Computed values

AlB3N2P2 (P3m1)
functional: GFN1-xTB (tight binding)
N(E) within ~0.2 eV of EF: 0.188 states/eV per atom

paraelectric LiNbO3 (R-3c)
functional: DFT-r2SCAN
remark: doubtful: it includes the strain energy of another functional's geometry
ΔEf: -2.68 eV atom⁻¹
experimental value: LiNbO3 (hexagonal, R3c): formation enthalpy -2.8299 eV/atom (298 K)

Ge3Si3N8 (Cc), +3% biaxial strain in the (001) plane
functional: PBE+D3(BJ)
me*: 0.38 m₀

TiMo6 (Fmmm), under biaxial strain of -2.4% in the (010) plane
functional: EAM (force field)
total energy per atom referenced to zero strain: 25.47 meV per atom
mean in-plane normal stress in the tension-positive convention: -11.17 GPa

TiTaNbN3 (P3m1)
functional: BLYP
remark: doubtful: it includes the strain energy of another functional's geometry
ΔEf: -1.32 eV atom⁻¹

MoSSe, freestanding sheet, in-plane εxx = εyy = +2%
functional: GFN1-xTB (tight binding)
me*: 0.55 m₀

Re2FeB2 (P4/mbm)
functional: DFT-r2SCAN
lattice parameter a: 5.375 Å
unit-cell edge length c: 3.436 Å
calculated density: 15.05 g/cm³
average nearest-neighbor distance: 2.087 Å

In2BSb3 (P-3m1), under biaxial strain of +2% in the (11-20) plane
functional: DFT-PBEsol
atomic volume: 23.9 Å³/atom

CeNiPdAl3 (P63/mmc)
functional: PET-OMat-S (machine-learned potential)
VRH shear modulus G: 64.16 GPa
VRH Young's modulus: 160.4 GPa
stiffness matrix element C11: 174.8 GPa
stiffness matrix element C12: 55.44 GPa
stiffness matrix element C13: 75.33 GPa
stiffness matrix element C33: 208.0 GPa

Pb3Zr2Te7 (I4/mmm)
functional: DFT-PBEsol
lattice parameter a: 5.538 Å
unit-cell edge length c: 25.63 Å
calculated density: 7.171 g/cm³
average nearest-neighbor distance: 2.913 Å

CuPt-ordered In2PAs (R3m), +1.5% biaxial strain in the (0001) plane
functional: GFN1-xTB (tight binding)
atomic volume: 27.7 Å³/atom

Mn2NCl (P3m1), under biaxial strain of -1.2% in the (0001) plane
functional: DFT-PBE
strain component in the direction normal to (0001): 0.512 %

Ta2O5 (Cmmm), [010] axis strained uniaxially by +1.6%
functional: PW91
atomic volume: 14.1 Å³/atom
experimental value: unstrained Ta2O5 (Pmmm): volume 12.73 Å³/atom (diffraction)

AlCu (Pm-3m)
functional: CHGNet 0.3.0 (machine-learned potential)
atomic volume: 13.3 Å³/atom
experimental value: AlCu (C2/m): volume 14.03 Å³/atom (diffraction)

TiNbCo6 (P4/mmm)
functional: MACE-MPA-0 (machine-learned potential)
remark: without LO-TO splitting
highest phonon wavenumber at q = 0 (without LO–TO splitting): 275 cm-1

K3Fe2F9 (P-62c)
functional: PBE+U
highest spin magnetic moment among all atomic sites: 4.390 Bohr magnetons